Simulation summary

With BLYP, we obtain for K₂BaIrO₅ (potassium barium iridium oxide) (Immm) (8 GPa) a density of states within about 0.2 eV of the Fermi energy of 0.612 states/eV per atom.
With r2SCAN meta-GGA, we obtain for Cl₄Cu₄I₂KRb (Pm) (+4.5% isotropic strain within the (100) plane) a calculated smallest valence-to-conduction band gap at the same k-point of 2.417 eV.
With HSE06 hybrid DFT, we obtain for CdGa₄Sb₄Se (R3m) (-0.8% isotropic strain within the (0001) plane) a calculated band gap of 0.81 eV.
Calculations on Fe₂GePY (I4mm) ([110] axis strained uniaxially by -1.2%) with PBEsol+DMFT yield a calculated band gap of 0.00 eV.
Calculations on Y2O3 (Pbcn) with r2SCAN meta-GGA yield a V/N of 14.1 Å³/atom. Experiment gives Y2O3 (Ia-3) a volume of 14.81 Å³/atom (diffraction).
Calculations on HfPtSe₂Te₂ (P3m1) with DFT-LDA (remark: doubtful: it includes the strain energy of another functional's geometry) yield an E_form of -0.70 eV atom⁻¹.
Calculations on CCl₆Sr₆Te (P4/mmm) with WC yield a bulk modulus K of 35 GPa.
With SevenNet-0 (machine-learned potential), we obtain for HfCuSi (hafnium copper silicide) (Pnma) a V/N of 15.2 Å³/atom.